Computed values

| compound | space group | measured | theory | remark | result |
|---|---|---|---|---|---|
| Te2Zr | Pa-3 | Te2Zr (P-3m1): formation enthalpy -294.1 kJ/mol (powder, 298.15 K, fluorine combustion calorimetry) | vdW-DF3-opt1 | doubtful: it includes the strain energy of another functional's geometry | formation energy from the elements -0.6 eV atom⁻¹ |
| GeLiN | Pnma | - | HSE06 hybrid DFT | - | calculated E_g (direct) 3.604 eV |
| full-Heusler MnPd2Sn | - | - | HSE12s | - | calculated bandgap energy 0.0 eV |
| Pt2SrZn3 | P6/mmm | - | GGA-PBEsol | - | volume per atom 18 Å3/atom |